compound; symmetry; case; theory; remark; mean atomic volume [A^3/atom]; observed
Co4Pt3Pd; Pmmm; at p = 12 GPa; PET-OMat-S (machine-learned potential); -; 12.4; -
PbMgSeTe; P3m1; -; r2SCAN+rVV10; -; 36.2; -
HfZr2TiO8; P-42m; (001) in-plane biaxial strain of +0.75%; PBE; -; 11.1; -
TeMoSe6; P4/mmm; at p = 5 GPa; PET-MAD-S 1.6 (machine-learned potential); -; 31.1; -
MgGeSi2N4; I-4; -; LDA; -; 11.2; -
SiSn; R-3m; -; GFN1-xTB (tight binding); -; 27.4; -
ZnSn3O4; P4mm; at 6 GPa; PBE+D3(BJ)+U; -; 15.0; -
TiNb2N3; I4/mmm; -; rSCAN; -; 10.3; -
PbSn2Se3; P-3m1; uniaxial strain ∥ [0001]: -1.5%; PBEsol; -; 26.9; -
Lu2Sn2O7; Fd-3m; -; PBEsol; -; 12.2; -
CaZnAsF; P-6m2; at p = 6 GPa; LDA; -; 21.4; -
Cr6IrPd; P-6m2; -; PBE; -; 12.6; -
Ti2TaW3; P3m1; (0001) in-plane biaxial strain of +0.8%; rVV10; -; 16.9; -
Cd2SSe; I212121; (001) in-plane biaxial strain of +1%; r2SCAN; -; 27.2; -
BiSbSTe2; Pm; -; MACE-MPA-0 (machine-learned potential); -; 33.3; -
NaGaS2; P-6m2; -; PBE+D3(BJ); -; 23.9; -
cubic perovskite SrFeO3; Pm-3m; -; r2SCAN; -; 11.3; -
InN; F-43m; -; PBEsol; -; 15.4; InN (P63mc): volume = 15.39 Å³/atom (diffraction)
B20 CoGe; -; at p = 10 GPa; SevenNet-0 (machine-learned potential); -; 11.9; -
AgSbSeTe; P3m1; -2% biaxial strain in the (0001) plane; MACE-MPA-0 (machine-learned potential); -; 26.5; -
CdZnS2; P3m1; (0001) in-plane biaxial strain of +1%; PET-OMat-S (machine-learned potential); -; 23.4; -
gamma-TiH; P42/mmc; (001) in-plane biaxial strain of -2.4%; MACE-MPA-0 (machine-learned potential); -; 9.7; -
CoFe; P-3m1; (10-10) in-plane biaxial strain of -1.5%; EAM (force field); -; 11.2; unstrained CoFe (Pm-3m): volume = 11.66 Å³/atom (diffraction)
α-GeTe; -; at p = 3 GPa; MACE-MPA-0 (machine-learned potential); doubtful; 25.7; GeTe (Fm-3m) at ambient pressure: volume = 26.81 Å³/atom (diffraction)